Calculated properties

r2SCAN run on Mg3CdZn3O7 [R3m], +2.4% biaxial strain in the (0001) plane finished: harmonic mean of the directional hole effective masses = 0.786 m₀, E_strain = 10.05 meV per atom, average in-plane stress (tensile positive) = 5.380 GPa
PBEsol run on perovskite KO₃U finished: length of lattice vector a = 4.285 angstrom, crystallographic density Dx = 6.862 g/cm3, average nearest-neighbour interatomic distance = 2.320 angstrom; vs observed: a = 4.29 Å (perovskite)
PET-OMat-S (machine-learned potential) run on N₄P₃Sb [Cm] finished: average volume per atom = 16.1 Å³/atom
PET-MAD-S 1.6 (machine-learned potential) run on Cu₈Ge [I4/mmm] finished: G_VRH = 50.33 GPa, isotropic Young's modulus in the Voigt–Reuss–Hill (VRH) scheme = 133.4 GPa, single-crystal elastic constant C11 = 219.9 GPa, single-crystal elastic constant C12 = 52.30 GPa, single-crystal elastic constant C13 = 110.1 GPa, single-crystal elastic constant C33 = 161.6 GPa
MS0 run on CGeSn₆ [R3m], at a pressure of 2 GPa finished: density of states within about 0.2 eV of the Fermi energy = 0.292 states/eV per atom
HSE06@PBE run on Br₆Rb₃Sb [Fm-3m] finished: theoretical band-gap energy = 3.59 eV
HSE06 run on AgAsBaO₄ [P-42c] finished: strong-absorption edge at α = 10 × 10⁴ cm⁻¹ = 6.030 eV, 589 nm reflectivity = 6.336 %, n(589 nm) = 1.673, absorption index k at 589 nm = 0.000, n(193 nm) = 1.916, absorption index k at 193 nm = 0.249
PET-OMat-S (machine-learned potential) run on Fe₇Ni₂ [P-3m1] finished: enthalpy of formation = 0.03 eV per atom
PET-OMAD-S (machine-learned potential) run on InBi (indium monobismuthide) [P4/mmm], at a pressure of 1 GPa finished: average volume per atom = 27.8 Å³/atom; vs observed: InBi (P4/nmm) at ambient pressure: volume = 29.88 Å³/atom (diffraction)
r²SCAN+D3(BJ) run on InSb₂Sn [P4/mmm], -3% biaxial (001) strain at constant perpendicular cell length (remark: doubtful: the k-mesh, or the interpolation on it, may be too coarse) finished: density of states within about 0.2 eV of the Fermi energy = 0.426 states/eV per atom, ⟨vF⟩ = 9.949 10⁵ m/s
MS1 run on MgS (magnesium monosulfide) [F-43m] finished: theoretical Eg^dir = 4.414 eV
r2SCAN run on ZrTiSi [P4/nmm] finished: enthalpy of formation = -0.46 eV per atom